Calculations on SrPd2As2 [I4/mmm, No. 139] with PET-OMat-S (machine-learned potential) yield a volume per atom of 20 Å^3/atom.

Calculations on InGa4PBi4 [R3m, No. 160] with DFT-r2SCAN yield a volume per atom of 31 Å^3/atom.

Calculations on Ni3Zn3Al [R-3m, No. 166] with r2SCAN+rVV10 yield a volume per atom of 13 Å^3/atom.

Calculations on InGaAl2P3As [Cm, No. 8] with DFT-r2SCAN yield a volume per atom of 22 Å^3/atom.

Calculations on BiAlTe3 [P21/m, No. 11] with DFT-r2SCAN yield a volume per atom of 38 Å^3/atom.

Calculations on L10 MnPd [P4/mmm, No. 123] ((001) in-plane biaxial strain of +0.5%) with DFT-HSE06 yield a volume per atom of 16 Å^3/atom. When unstrained MnPd (P4/mmm) is measured, the volume is 14.84 Å³/atom (diffraction).

With MS-PBEl, we obtain for BaPt4In [F-43m] a volume per atom of 19 Å^3/atom.

Calculations on Rh3Ni2 [C2/m] with DFT (LDA) yield a volume per atom of 12 Å^3/atom.

With rev-vdW-DF2, we obtain for lead orthogermanate (Pb2GeO4) [P1, No. 1] a volume per atom of 17 Å^3/atom.

Calculations on Mg4Hg3S6Se [R3m, No. 160] (P = 1 GPa) with DFT-PBEsol yield a volume per atom of 24 Å^3/atom.

With MS1, we obtain for NbPt4 [I4/m] a volume per atom of 15 Å^3/atom.

With r2SCAN+rVV10, we obtain for 3R-tantalum(IV) selenide (P = 6 GPa) a volume per atom of 20 Å^3/atom. As measured, TaSe2 (P63/mmc) at ambient pressure has a volume of 21.58 Å³/atom (diffraction).

With TM, we obtain for TaPd2 [I4/mmm, No. 139] a volume per atom of 16 Å^3/atom. Measurements on TaPd2 (Immm) find a volume of 15.36 Å³/atom (diffraction).

Calculations on CeC2 [I4/mmm] with DFT-PBEsol yield a volume per atom of 14 Å^3/atom. Measurements on it find a volume of 16.21 Å³/atom (diffraction).

Calculations on Pt2CuIn [I4/mmm, No. 139] with LAK yield a volume per atom of 16 Å^3/atom.

Calculations on Hf2Se4BrCl3 [P1, No. 1] with HSE06+D3(BJ) yield a volume per atom of 25 Å^3/atom.

With rev-vdW-DF2, we obtain for La2Zn2Al4SiGe [Amm2, No. 38] a volume per atom of 20 Å^3/atom.

Calculations on Mg2HfZr3In6 [I4mm, No. 107] (P = 4.5 GPa) with TM yield a volume per atom of 20 Å^3/atom.

With DFT-r2SCAN, we obtain for AgAlSnS4 [I-4, No. 82] a volume per atom of 24 Å^3/atom.

Calculations on TeP2O6F2 [P-3] (-0.5% biaxial strain in the (0001) plane) with r2SCAN+D3(BJ) yield a volume per atom of 14 Å^3/atom.

Calculations on A15 V3Al with DFT (LDA) (remark: doubtful) yield a volume per atom of 13 Å^3/atom.

Calculations on Mg2ZnO3 [Immm] with DFT-HSE06 yield a volume per atom of 11 Å^3/atom.

With DFT-r2SCAN, we obtain for Rb2Na3LiH6 [C2] a volume per atom of 17 Å^3/atom.

Calculations on beta-plumbic oxide [P42/mnm, No. 136] with PET-OMat-S (machine-learned potential) yield a volume per atom of 15 Å^3/atom. As measured, it has a volume of 13.88 Å³/atom (diffraction).